Task: estimate the DFT-r2SCAN result for BiZr31O64 (bismuth zirconium oxide) (No. 8).
Answer: formation energy -3.63 eV atom⁻¹

Q: What does HSE06+D3 give for orthorhombic CdTiO3 (No. 62)?
A: The formation energy is -2.39 eV atom⁻¹.
As measured, CdTiO3 (phase not stated) has a formation enthalpy of -1231.8 kJ/mol (298 K).

Q: What does DFT-r2SCAN give for Pt3Ge (platinum germanide) (No. 148)?
A: The formation energy is -0.19 eV atom⁻¹.

Q: What does DFT-r2SCAN give for GeSiTeSe3 (No. 1)?
A: The formation energy is -0.32 eV atom⁻¹.

Task: estimate the SCAN result for Li6Nb7O14 (lithium niobium oxide) (No. 176).
Answer: formation energy -2.64 eV atom⁻¹

Q: What does DFT-r2SCAN give for Ni2Hf7O12 (nickel hafnium oxide) (No. 119)?
A: The formation energy is -3.21 eV atom⁻¹.

Task: estimate the r2SCAN+rVV10 result for BeSiAs2 (No. 33).
Answer: formation energy -0.28 eV atom⁻¹

Q: What does DFT-r2SCAN give for Ti4O (titanium oxide) (No. 47)?
A: The formation energy is -1.21 eV atom⁻¹.

Task: estimate the DFT-HSE06 result for KLiCuPO4 (No. 18).
Answer: formation energy -1.99 eV atom⁻¹

Task: estimate the r2SCANh result for La7Cu8RhO16 (lanthanum copper rhodium oxide) (No. 12).
Answer: formation energy -2.28 eV atom⁻¹

Task: estimate the r2SCANh result for CuTaO3 (copper tantalum oxide) (No. 62).
Answer: formation energy -2.25 eV atom⁻¹

Q: What does DFT-r2SCAN give for RuSi2O6 (No. 136)?
A: The formation energy is -2.25 eV atom⁻¹.

Task: estimate the DFT-r2SCAN result for V5B12 (vanadium boride) (No. 191).
Answer: formation energy -0.64 eV atom⁻¹

Q: What does DFT-r2SCAN give for CaCoSi2 (Cmcm)?
A: The formation energy is -0.49 eV atom⁻¹.

Task: estimate the DFT-r2SCAN result for MnFeCo4AlSi (P4/mmm).
Answer: formation energy -0.43 eV atom⁻¹

Task: estimate the DFT-r2SCAN result for Pt3Sn (P63/mmc).
Answer: formation energy -0.34 eV atom⁻¹
As measured, Pt3Sn (Pm-3m) has a formation enthalpy of -200.8 kJ/mol (298 K, direct calorimetry).

Task: estimate the DFT-r2SCAN result for Re2CoOs intermetallic (No. 63).
Answer: formation energy -0.05 eV atom⁻¹

Task: estimate the DFT-r2SCAN result for Nb5Ge3B (Pnma).
Answer: formation energy -0.48 eV atom⁻¹

Q: What does DFT-r2SCAN give for magnetoplumbite-type PbAl12O19?
A: The formation energy is -3.17 eV atom⁻¹.

Task: estimate the r2SCAN+rVV10 result for K3Au intermetallic (No. 62).
Answer: formation energy -0.11 eV atom⁻¹

Task: estimate the DFT-r2SCAN result for Ni8Si16H (Imm2) (no spin).
Answer: formation energy -0.26 eV atom⁻¹

Q: What does DFT-r2SCAN give for Ni2FeAl (Fm-3m)?
A: The formation energy is -0.35 eV atom⁻¹.

Q: What does DFT-r2SCAN give for Nb2Rh10PSe (No. 123) (spin polarization neglected)?
A: The formation energy is -0.57 eV atom⁻¹.

Task: estimate the r2SCAN+U result for Co2TeO6 (P-31m).
Answer: formation energy -1.11 eV atom⁻¹